Benchmark for In(IO3)3 (R-3)

### Volume
| source | value | notes |
|---|---|---|
| r²SCAN+rVV10 | 14.75 Å³/atom | calculated |
| r²SCAN | 15.33 Å³/atom | calculated |
| expt. | 14.97 Å³/atom | 293 K, diffraction |